Calculations on C<sub>2</sub>SiW (#186) with r2SCAN yield a density of states within about 0.2 eV of the Fermi level of 0.319 states/eV per atom.

With PBEsol, we obtain for NaCl-type LaSe a density of states within about 0.2 eV of the Fermi level of 0.586 states/eV per atom and a mean Fermi velocity of 6.997 10⁵ m/s.

With PBEsol, we obtain for RuCu4 (R-3m) a density of states within about 0.2 eV of the Fermi level of 0.670 states/eV per atom.

With PBEsol, we obtain for Cu<sub>4</sub>Se<sub>3</sub>Tl (#123) (ε_[001] = -3%, uniaxial) a density of states within about 0.2 eV of the Fermi level of 0.375 states/eV per atom, an energy relative to the unstrained cell of 1.940 meV/atom and a uniaxial stress, positive in tension of -0.869 GPa.

Calculations on HfSi<sub>4</sub>V<sub>3</sub> (#25) with PW91 yield a density of states within about 0.2 eV of the Fermi level of 0.619 states/eV per atom.

Calculations on CoCuS<sub>2</sub> (#166) with LDA yield a density of states within about 0.2 eV of the Fermi level of 0.627 states/eV per atom and a mean Fermi velocity of 2.786 10⁵ m/s.

With PBEsol, we obtain for CoNiPtW (#47) (using the FeCoPtNi cell parameters) a density of states within about 0.2 eV of the Fermi level of 1.243 states/eV per atom and a largest spin moment on one atom of 0.000 μB.

Calculations on N<sub>3</sub>Ti<sub>2</sub>Zr (#164) with LDA yield a density of states within about 0.2 eV of the Fermi level of 0.355 states/eV per atom.

Calculations on ClNV (#65) (at p = 4 GPa) with LDA yield a density of states within about 0.2 eV of the Fermi level of 0.504 states/eV per atom, a spin polarisation near the Fermi level of 42.15 % and a largest spin moment on one atom of 0.676 μB.

With PBE, we obtain for AlMo<sub>6</sub>Pt (#200) a density of states within about 0.2 eV of the Fermi level of 0.525 states/eV per atom.

With WC, we obtain for C<sub>2</sub>MoV (#51) a density of states within about 0.2 eV of the Fermi level of 0.624 states/eV per atom.

With revPBE, we obtain for MgPt2 (Fd-3m) (on the lattice of NaPt2) (remark: doubtful) a density of states within about 0.2 eV of the Fermi level of 0.701 states/eV per atom.

With rev-vdW-DF2, we obtain for WP (P63mc) a density of states within about 0.2 eV of the Fermi level of 0.667 states/eV per atom and a mean Fermi velocity of 4.369 10⁵ m/s.

With revTPSS, we obtain for rock-salt CTa (at p = 3 GPa) a density of states within about 0.2 eV of the Fermi level of 0.307 states/eV per atom and a mean Fermi velocity of 9.761 10⁵ m/s.

With AM05, we obtain for CrHfN<sub>3</sub>Zr (#156) (remark: not the ground state) a density of states within about 0.2 eV of the Fermi level of 0.325 states/eV per atom, a spin polarisation near the Fermi level of -4.50 % and a largest spin moment on one atom of 1.846 μB.

With WC, we obtain for MnTe (P63/mmc) (remark: doubtful) a density of states within about 0.2 eV of the Fermi level of 0.384 states/eV per atom.

Calculations on Mn3SnC (Pm-3m) (-2.4% isotropic strain within the (111) plane) with PBEsol yield a density of states within about 0.2 eV of the Fermi level of 0.721 states/eV per atom, a spin polarisation near the Fermi level of -39.46 %, a largest spin moment on one atom of 1.015 μB and a mean in-plane stress, positive in tension of -11.44 GPa. When unstrained Mn3SnC (cubic antiperovskite, Pm-3m) is measured, the ordered moment is 2.4 μB (powder, for Mn, neutron diffraction).

With TPSS, we obtain for Pd (#139) a density of states within about 0.2 eV of the Fermi level of 1.491 states/eV per atom and a mean Fermi velocity of 4.215 10⁵ m/s.

With PBEsol, we obtain for Ge<sub>2</sub>Si<sub>2</sub>TaTi<sub>3</sub> (#47) a density of states within about 0.2 eV of the Fermi level of 0.609 states/eV per atom.

Calculations on La<sub>2</sub>Sb (#139) with r2SCAN yield a density of states within about 0.2 eV of the Fermi level of 1.194 states/eV per atom.

Calculations on C<sub>2</sub>NbTa (#166) (+3.6% (0001) biaxial strain) with PBE yield a density of states within about 0.2 eV of the Fermi level of 0.355 states/eV per atom, a mean Fermi velocity of 7.214 10⁵ m/s, an energy relative to the unstrained cell of 51.01 meV/atom and a mean in-plane stress, positive in tension of 19.10 GPa.

With AM05, we obtain for Au<sub>2</sub>CaIn (#225) a density of states within about 0.2 eV of the Fermi level of 0.367 states/eV per atom and a mean Fermi velocity of 9.980 10⁵ m/s.

Calculations on a freestanding sheet of HfSe<sub>2</sub>Te<sub>2</sub>W with PBEsol yield a density of states within about 0.2 eV of the Fermi level of 0.562 states/eV per atom.

Calculations on Al<sub>2</sub>Ti (#71) (using the Al<sub>2</sub>Cu cell parameters) with PBE yield a density of states within about 0.2 eV of the Fermi level of 1.224 states/eV per atom, a mean Fermi velocity of 2.678 10⁵ m/s, a Drude plasma energy (mean over directions) of 4.877 eV and a resistivity times mean free path, ρλ (mean over directions) of 7.720 10⁻¹⁶ Ω m².